DFT results

r²SCAN predicts that Fr2ZnCdSbAs (space group Cm, No. 8) has a volume of 37.2 Å³/atom.
SevenNet-l3i5+D3(BJ) (machine-learned potential) predicts that Cs5AuO2Te (space group P4/mmm, No. 123) has a volume of 38.7 Å³/atom.
PET-OMAD-S (machine-learned potential) gives Ta3Ir2PdGaAl2 (space group Amm2, No. 38) a volume of 15.4 Å³/atom.
GGA-PBEsol predicts that Y3Sb2Se (space group P-3m1, No. 164) has a volume of 26.8 Å³/atom.
HSE gives MnCo (space group Pmma) a volume of 9.8 Å³/atom.
r²SCAN gives In2Sn2BiSb (space group P-4m2, No. 115) a volume of 33.0 Å³/atom.
GGA-PBEsol gives SrY3In2 (space group Pmc21, No. 26) a volume of 28.9 Å³/atom.
r²SCAN predicts that Mn4Co8Pb3Sb (space group Pm-3m, No. 221) has a volume of 13.8 Å³/atom.
r²SCAN predicts that ZrNb2Mo (space group P4/mmm) has a volume of 18.5 Å³/atom.
BEEF-vdW predicts that Sc2Al3SiGe (space group Cm, No. 8) has a volume of 17.4 Å³/atom.
N12 predicts that Hf2WGa3 (space group R-3m, No. 166) has a volume of 16.8 Å³/atom.
GGA-PBEsol predicts that RbCl2F (space group Cm) has a volume of 31.2 Å³/atom.
PET-OMat-S (machine-learned potential) gives VTa2C2 (space group Immm, No. 71) a volume of 12.2 Å³/atom.
r²SCAN gives Ag6ZnGa5 (space group C2/m, No. 12) a volume of 16.8 Å³/atom.
DFT-LDA predicts that B3 BeSe has a volume of 16.4 Å³/atom.
EAM (force field) predicts that Ta3Mo2Fe (space group P4/mmm) has a volume of 15.9 Å³/atom.
HSE predicts that Ag2CdSnS3Se (space group Cm) has a volume of 25.6 Å³/atom.
MACE-MPA-0 (machine-learned potential) predicts that Ti5VPd3 (space group Fmm2, No. 42) has a volume of 15.7 Å³/atom.
MACE-MPA-0+D3(BJ) (machine-learned potential) gives MgBe5NiO8 (space group Immm, No. 71) (remark: doubtful: it relaxed to a cell whose proportions differ from the given one's by over 8%) a volume of 7.3 Å³/atom.
HSE predicts that La3Pd2Pt2Ga4 (space group Immm, No. 71) has a volume of 21.4 Å³/atom.
HSE gives Sr2ZnSeO6 (space group Fm-3m, No. 225) a volume of 11.6 Å³/atom.
MACE-MPA-0 (machine-learned potential) gives Ti3SiO8 (space group Immm) a volume of 9.9 Å³/atom.
DFT-LDA predicts that Hf2SiAsTe2 (space group P-4m2, No. 115) has a volume of 21.6 Å³/atom.
SevenNet-l3i5+D3(BJ) (machine-learned potential) gives rock salt CsCl a volume of 42.7 Å³/atom. In experiments on CsCl (Fm-3m), the volume is 43.24 Å³/atom (diffraction).